Computed values

Measurements on CuGaO2 (delafossite) find an optical gap of 3.6 eV (direct absorption edge). Calculations on CuGaO2 [R3m] with LDA yield a calculated VBM–CBM gap of 0.00 eV.
Calculations on Fe4CoPt2Ni [Cm] ((001) in-plane biaxial strain of -1.5%) with optB88-vdW yield a calculated VBM–CBM gap of 0.00 eV.
Calculations on SnSiGe2 [P3m1] (uniaxial strain ∥ [11-20]: -1.5%) with LDA+SOC yield a calculated VBM–CBM gap of 0.00 eV.
Calculations on GaAlSb2 [P3m1] (pressure: 20 GPa) with GGA-PBE yield a calculated VBM–CBM gap of 0.42 eV.
When PbSb2O6 (P-31m) is measured, the optical gap is 3.54 eV (taking the edge as indirect, at an unstated temperature, by diffuse reflectance, on a powder). Calculations on rosiaite (lead metaantimonate) with revPBE yield a calculated VBM–CBM gap of 2.07 eV.
In the lab, unstrained BaZr0.5Sn0.5O3 (alloy, Pm-3m) shows a band gap of 4.2 eV (UV-vis diffuse reflectance at room temperature). With HSE06@PBE, we obtain for Ba2ZrSnO6 [Cmmm] (in the Pb2ZrSnO6 lattice) a calculated VBM–CBM gap of 5.36 eV.
As measured, unstrained WO3 (P21/c) has a band gap of 2.7 eV (indirect). Calculations on ReO3-type tungsten(VI) oxide ((110) in-plane biaxial strain of +1.5%) with GW (G₀W₀@PBE) yield a calculated VBM–CBM gap of 0.84 eV.
With LDA, we obtain for Pd3Ni3GeSi2 [Pm] a calculated VBM–CBM gap of 0.00 eV.
Calculations on Al2Ga2P3As [Pm] (pressure: 2 GPa) with HSE06@PBE yield a calculated VBM–CBM gap of 1.90 eV.
Calculations on ZnCdIn4Se8 [C2] with HSE06@PBE yield a calculated VBM–CBM gap of 1.75 eV.
In experiments on CrSBr (Pmmn), the optical gap is 1.37 eV (20 K, exciton resonance from polarised reflectance). Calculations on chromium sulfur bromide [Pmmn] (treated as non-magnetic) with rev-vdW-DF2 yield a calculated VBM–CBM gap of 0.00 eV.
When NaNbO3 (Pbcm) is measured, the band gap is 3.4 eV (photoconductivity). With GW (G₀W₀@PBE), we obtain for sodium niobium oxide [R3m] a calculated VBM–CBM gap of 3.86 eV.
With LDA, we obtain for In3AsSb2 [I4/mmm] (biaxially strained by -4.5% in the (001) plane, cell otherwise fixed) a calculated VBM–CBM gap of 0.00 eV.
With rev-vdW-DF2, we obtain for In2B3N5 [Fmm2] (pressure: 1.5 GPa) a calculated VBM–CBM gap of 1.70 eV.
With r2SCAN+D3(BJ), we obtain for Bi2Sb2SeTe5 [Cm] a calculated VBM–CBM gap of 0.25 eV.
With HSE, we obtain for Cu2InScO4 [P-3m1] a calculated VBM–CBM gap of 1.95 eV.